First-principles data

| compound | space group | case | method | remark | result | measured |
|---|---|---|---|---|---|---|
| trigonal Mg₇CdS₆Te₂ | P3m1 | - | HSE06@PBE | - | calculated direct gap Eg,dir 1.540 eV | - |
| marcasite-type RuSb₂ | - | -2% biaxial strain parallel to (001) | TPSS | - | strain energy Es 18.53 meV/atom; avg. in-plane stress (+ = tension) -7.091 GPa | - |
| trigonal MgPb₂S₃ | P3̄m1 | - | LDA | doubtful: the gap is so narrow that the bands may be crossed or inverted | calculated energy gap 0.10 eV | - |
| GeCO4 | C2 | - | PBE | - | hole effective mass mh* harmonically averaged over directions 3.989 m_e | - |
| tetragonal Cu₂LaGe₂ | I4/mmm | - | PET-OMat-S (machine-learned potential) | - | average volume per atom 18.3 Å3/atom | - |
| tetragonal Co₂Hg₂OF₆ | I4₁/amd | - | PBE+U | - | length of lattice vector a 7.526 angstrom; unit-cell parameter c 10.54 angstrom | - |
| SnSiO4 | C2/m | +2% biaxial strain in the (100) plane, other dimensions held | LDA | - | electron effective mass m* 0.53 m_e | - |
| trigonal BaSi₂ | P3̄m1 | -3% biaxial strain parallel to (0001) | r2SCAN | - | near-Fermi-level density of states (DOS, window half-width ≈ 0.2 eV) 0.254 states/eV per atom; average vF 5.814 10⁵ m/s; strain energy Es 21.59 meV/atom; avg. in-plane stress (+ = tension) -4.698 GPa | - |
| Ta3VS7Se | P3m1 | - | PBE+D3(BJ) | doubtful | near-Fermi-level density of states (DOS, window half-width ≈ 0.4 eV) 0.626 states/eV per atom; near-EF spin polarization -8.48 % | - |
| hexagonal-diamond Ge | P63/mmc | -3% biaxial strain in the (0001) plane, other dimensions held | GFN1-xTB (tight binding) | without LO-TO splitting | highest-frequency Γ mode without LO–TO splitting 263 1/cm | unstrained Ge (4-layer polytype, P63/mmc): highest zone-centre phonon 299 cm⁻¹ (powder, Raman) |
| tetragonal Zn₂CdS₂Se | I4̄m2 | uniaxial strain ε = +2% along [100] | PBEsol | - | lowest zone-center optical phonon frequency (negative if imaginary) 60.54 1/cm | - |
| rhombohedral Ta₂SiS₂ | R3̄m | (0001) plane strained biaxially by -1.5%, remaining dimensions unchanged | PBE | - | calculated energy gap 0.00 eV | - |
| bcc Fe | Im3̄m | - | SevenNet-l3i5 (machine-learned potential) | - | bulk elastic modulus 103 GPa | bulk modulus 160 GPa (bcc) |
| tetragonal NbAs | I4₁md | - | PBE | - | C44 86.35 GPa; ν (Hill average) 0.269; polycrystalline longitudinal sound velocity 5.973 km s⁻¹; vt (polycrystal) 3.359 km s⁻¹; Debye temperature from elastic constants 426.8 K | Debye temperature 450 K (Weyl semimetal phase, single crystal, calorimetric, thermal relaxation calorimetry) |
| tetragonal TaK₂SbO₆ | P4/mmm | - | LDA | doubtful: the gap is so narrow that the bands may be inverted | electron effective mass m* 0.21 m_e | - |
| monoclinic Zn₇HgSe₄S₄ | Pm | +2% biaxial strain parallel to (001) | PBE | - | length of lattice vector a 7.066 angstrom; length of lattice vector b 4.072 angstrom; unit-cell parameter c 12.95 angstrom; density ρ 4.912 g cm⁻³; ⟨dNN⟩ 2.422 angstrom; shortest Se–X distance (X in the first shell) 2.485 angstrom | - |